## In8Te2Se5S (Pm), sheet, 2-layer
PBE0@PBE results
calculated smallest valence-to-conduction band gap at the same k-point: 2.225 eV

## Zn3GeO4 (R3m), (11-20) slab, 6.8 Å thick film
DFT-PBE results
calculated smallest valence-to-conduction band gap at the same k-point: 0.863 eV

## InGa3AlAs5 (Cm)
DFT-PBE results
calculated smallest valence-to-conduction band gap at the same k-point: 0.184 eV

## rhombohedral CsGeCl3 (R3m), (11-20) surface, 7.7 Å film
DFT-r2SCAN results
calculated smallest valence-to-conduction band gap at the same k-point: 3.601 eV

## HgZnSSe (R3m), (11-20) slab, 16.3 Å thick film
DFT-HSE06 results
calculated smallest valence-to-conduction band gap at the same k-point: 1.731 eV

## Ca2NCl (P-3m1), (11-20) slab, 7.2 Å thick film
HSE06@PBE results
calculated smallest valence-to-conduction band gap at the same k-point: 1.794 eV

## orthorhombic PbO, sheet, 1 layer thick
HSE03 results
calculated smallest valence-to-conduction band gap at the same k-point: 3.535 eV
observed: bulk PbO (P4/nmm): smallest direct gap = 2.84 eV (300 K, optical absorption)

## α-Ga2O3 (R-3c), (0001) surface, 13.5 Å film
rev-vdW-DF2 results
calculated smallest valence-to-conduction band gap at the same k-point: 2.816 eV
observed: bulk Ga2O3 (α (corundum), R-3c): smallest direct gap = 5.3 eV

## HgS (P63mc), (10-10) slab, 10.8 Å thick film
DFT-HSE06 results
calculated smallest valence-to-conduction band gap at the same k-point: 0.782 eV
observed: bulk HgS (red HgS, P3121): band gap = 2.1 eV

## orthorhombic SiP (Cmc21), sheet, 2 layers
PBEsol+D3 results
calculated smallest valence-to-conduction band gap at the same k-point: 1.382 eV
observed: bulk SiP (Cmc21): band gap = 1.71 eV

## orthorhombic GeS (Pnma), sheet, 1 layer
rSCAN results
calculated smallest valence-to-conduction band gap at the same k-point: 1.988 eV
observed: bulk GeS (Pnma): smallest direct gap = 1.6 eV (single crystal, room-temperature absorption)

## SiO2, (110) film, about 12 Å thick
DFT-HSE06 results
calculated smallest valence-to-conduction band gap at the same k-point: 5.817 eV

## GaS (P63mc), sheet, 1 layer thick
DFT (LDA) results
calculated smallest valence-to-conduction band gap at the same k-point: 2.808 eV
observed: bulk GaS (phase not stated): smallest direct gap = 3.05 eV (single crystal, 77 K)

## α-Al2O3 (R-3c), (10-11) slab, 7.9 Å thick film
HSE06@PBE results
calculated smallest valence-to-conduction band gap at the same k-point: 5.551 eV
observed: bulk Al2O3 (R-3c): band gap = 9.0 eV

## B1 BaTe, (110) slab, 9.8 Å thick film
HSEsol results
calculated smallest valence-to-conduction band gap at the same k-point: 2.423 eV

## ordered SnS1.5Se0.5 (Cm), sheet, 1 layer thick
DFT (LDA) results
calculated smallest valence-to-conduction band gap at the same k-point: 1.121 eV

## MgHgSeTe (R3m), (11-20) slab, 6.7 Å thick film
DFT-r2SCAN results
calculated smallest valence-to-conduction band gap at the same k-point: 1.758 eV

## Ti2AsPCl2 (Pm)
PBE+D3(BJ) results
calculated smallest valence-to-conduction band gap at the same k-point: 0.672 eV

## CdIn2Se4 (I-42m), (101) surface, 10.6 Å film
DFT-PBE results
calculated smallest valence-to-conduction band gap at the same k-point: 1.021 eV
observed: bulk CdIn2Se4 (P-42m): smallest direct gap = 1.72 eV (photocurrent spectral response in a photoelectrochemical cell)

## RbSO2F (P21/m), (001) surface, 6.8 Å film
PBE0@PBE results
calculated smallest valence-to-conduction band gap at the same k-point: 6.866 eV

## InGaS3 (Cm), (010) surface, 3.8 Å film
PBE+D3(BJ) results
calculated smallest valence-to-conduction band gap at the same k-point: 2.492 eV
observed: bulk InGaS3 (P61): band gap = 2.73 eV (imaging spectroscopic ellipsometry)

## SrSnN2 (P4/nmm)
HSE03 results
calculated smallest valence-to-conduction band gap at the same k-point: 1.666 eV

## ordered Mg0.5Zn0.5O (R3m), (11-20) slab, 6.5 Å thick film
HSEsol results
calculated smallest valence-to-conduction band gap at the same k-point: 3.659 eV
observed: Mg0.5Zn0.5O (alloy, P63mc): band gap = 4.5 eV (film)

## GaBN2 (R3m), (11-20) surface, 7.2 Å film
HSE06@PBE results
calculated smallest valence-to-conduction band gap at the same k-point: 3.126 eV

## KNbS2 (P63/mmc)
DFT-PBE results
calculated smallest valence-to-conduction band gap at the same k-point: 1.415 eV

## ordered Sn0.25Ge0.75Te (Cm)
DFT-HSE06 results
calculated smallest valence-to-conduction band gap at the same k-point: 0.512 eV

## CdTe, (10-10) film, thickness ≈ 12 Å, S substituted for the outermost Te
DFT-PBE results
calculated smallest valence-to-conduction band gap at the same k-point: 1.147 eV

## Bi2InSbTe6 (Pm), sheet, 2-layer
DFT-HSE06 results
calculated smallest valence-to-conduction band gap at the same k-point: 0.838 eV

## ilmenite-type LiNbO3 (R-3), (0001) surface, 14.2 Å film
PBE+D2 results
calculated smallest valence-to-conduction band gap at the same k-point: 4.026 eV
observed: bulk LiNbO3 (R3c): smallest direct gap = 4.0 eV (single crystal, 298 K, direct transition)

## Ge4H, sheet, F substituted for the outermost H atoms
DFT-r2SCAN results
calculated smallest valence-to-conduction band gap at the same k-point: 0.296 eV

## cubic SrF2
HSE06@PBE results
calculated smallest valence-to-conduction band gap at the same k-point: 9.174 eV

## RbLi2H3 (P-3m1), (11-20) slab, 10.0 Å thick film
DFT-HSE06 results
remark: doubtful: the cells may differ in a second way, such as a distortion that only some of them made, so their differences needn't come from the stated change
calculated smallest valence-to-conduction band gap at the same k-point: 2.863 eV